DFT results

rhombohedral silicon carbide in R3m, #160 by r²SCAN+rVV10 => V/N 10 A^3/atom [measured: SiC (P3m1): volume = 10.35 Å³/atom (diffraction)]
tetragonal Mo4NiGe3 in I4/mcm, #140 by r²SCAN => E_f -0.1 eV/atom
tetragonal Mg7Zn2As2Te6 in P-4m2, #115 by r²SCAN+rVV10 => bulk modulus 44 GPa
rhombohedral Pt8AsTe7(0001) in R3m, #160 by the study of adsorption in HSE06+D4 (starting from r²SCAN's structures) (remark: on one of two sides that nearly tie) => adsorption energy E_ads of CO calculated using HSE06 with the D4 dispersion correction -0.19 eV, HSE06-D4 adsorption energy of H relative to that of CO 0.11 eV